Formula & Space group & System & measured & Method & Result \\
\hline
Ba2SrLaRu2Nb2O12 & P42/nnm & - & - & DFT (r2SCAN) & net magnetic moment 0.05 μB per atom \\
Ti2GaAl4Si & Cmmm & (010) facet & - & DFT (PBEsol) & surface energy 1.82 J/m² \\
ZnBe4Te5 & Cmc21 & hydrogen interstitial & - & r²SCAN, against HSE06's band edges & defect's donor level, below the conduction-band bottom 2.07 eV; defect's acceptor level, above the valence-band top 0.71 eV; defect's deepest level, from the nearer band edge 0.71 eV; formation energy of interstitial H⁺ at the valence-band top 1.50 eV \\
CdBe4Te5 & Imm2 & (100) facet & - & r²SCAN+rVV10 & ionization potential 5.55 eV \\
Na7InCl8 & P4/mmm & - & - & r²SCAN+rVV10 & formation energy -1.96 eV per atom \\
GeIr2O6 & Cmmm & - & - & DFT (r2SCAN) & bulk modulus 282 GPa \\
Zr3Ru12AlC4 & P4/mmm & - & - & hybrid DFT (HSE06) & calculated band gap 0.00 eV \\
Gd3GeO5N & Cmc21 & - & - & hybrid DFT (HSE06) & calculated least direct gap 4.11 eV; calculated band gap with spin-orbit coupling 4.10 eV \\
Pd3Hg7 & P21/m & (001) facet, slab: large & - & DFT (r2SCAN) & adsorption energy of H by r2SCAN 0.12 eV \\
TcAs23Te24Se23Br & P1 & - & - & r²SCAN+rVV10 & volume 28.8 Å³ per atom \\
Hf15NbGe16 & Cm & isolated Nb impurity & - & DFT (LDA) & heat of solution of the dopant -0.41 eV; heat of solution of the dopant at saturation 0.79 eV; change of volume by one atom of the dopant -2.7 Å³; binding energy of the dopant with a vacancy 0.25 eV \\
SiO2 & C2/c & - & SiO2 (P3121): volume 12.58 Å³/atom (diffraction) & DFT (r2SCAN) & volume 11.3 Å³ per atom \\